First-principles data

* As4 Ga1 In5 P2 [Cm]: PET-OMAD-S+D3(BJ) (machine-learned potential) bulk modulus B 63 GPa
* Co [Fm-3m]: LDA bulk modulus B 269 GPa; vs lab value: bulk modulus 182 GPa (300 K)
* ordered AlP₀.₅As₀.₅ [P3m1]: PET-OMAD-S (machine-learned potential) bulk modulus B 74 GPa
* Sn2ZrNbO6 [R3m]: PBEsol bulk modulus B 135 GPa